Simulation summary

When La12InSi5 (Immm) is calculated with r²SCAN, the formation energy from the elements is -0.57 eV/atom. When Tl2WI2Cl4 (C2/m) is calculated with r2SCAN+U+rVV10, the formation energy from the elements is -0.92 eV/atom. When Al₂Pd₇Ca₃ (R3̄m, rhombohedral) is calculated with r²SCAN, the formation energy from the elements is -0.81 eV/atom. When PaCe₂Tl₃S₆ (C2/m, monoclinic) is calculated with r2SCAN+rVV10, the formation energy from the elements is -1.53 eV/atom. When BaAg4As3 (P4/mmm) is calculated with r²SCAN, the formation energy from the elements is -0.33 eV/atom. When Cu₂TlF₄ (C2/c, monoclinic) is calculated with r2SCAN+U, the formation energy from the elements is -1.69 eV/atom. We ran r2SCAN+rVV10 on C14H14BrNO4 (P21) and found that its formation energy from the elements is -0.17 eV/atom. When PdZnCsF₆ (Imma, orthorhombic) is calculated with r²SCAN, the formation energy from the elements is -2.26 eV/atom. When PtNiFe₄ (Pmmm, orthorhombic) is calculated with r²SCAN, the formation energy from the elements is -0.12 eV/atom. We ran r²SCAN on Zn₂Pt₃W (P4/mmm, tetragonal) and found that its formation energy from the elements is -0.48 eV/atom. We ran r²SCAN on YRbP₂O₇ (P2₁/c, monoclinic) and found that its formation energy from the elements is -2.91 eV/atom. When ReScRa₂O₆ (Fm3̄m, cubic) is calculated with r²SCAN, the formation energy from the elements is -2.85 eV/atom. We ran r²SCAN on InPtMg (F4̄3m, cubic) and found that its formation energy from the elements is -0.68 eV/atom. When TiSbS₃ (Pnma, orthorhombic) is calculated with r2SCAN+rVV10, the formation energy from the elements is -0.98 eV/atom. When RuZnRbCl₆ (P312, trigonal) is calculated with r2SCAN+rVV10, the formation energy from the elements is -1.34 eV/atom. We ran r²SCAN on Ga₂Ag₄Mg (Fddd, orthorhombic) and found that its formation energy from the elements is -0.02 eV/atom. When C₁₄H₁₄Cl₂N₂O₄ (P2₁, monoclinic) is calculated with r2SCAN+rVV10, the formation energy from the elements is -0.31 eV/atom. We ran r2SCAN+U on Rb2MnSnO4 (I-4) and found that its formation energy from the elements is -1.84 eV/atom. When Ni₂MgY (Amm2, orthorhombic) is calculated with r²SCAN, the formation energy from the elements is -0.24 eV/atom. When AuCu3-type Pd₃Y is calculated with r²SCAN, the formation energy from the elements is -0.88 eV/atom. As measured, it has a formation enthalpy of -316 kJ/mol (direct synthesis calorimetry). We ran r²SCAN on Zn₄HfSc (Pmmm, orthorhombic) and found that its formation energy from the elements is -0.34 eV/atom. We ran r²SCAN on Ag₂Pd₆S (Fm3̄m, cubic) and found that its formation energy from the elements is -0.17 eV/atom. We ran r²SCAN on AuNb₄Ta (P2/m, monoclinic) and found that its formation energy from the elements is -0.03 eV/atom. We ran r²SCAN on CdRbCsF₄ (I4mm, tetragonal) and found that its formation energy from the elements is -2.77 eV/atom.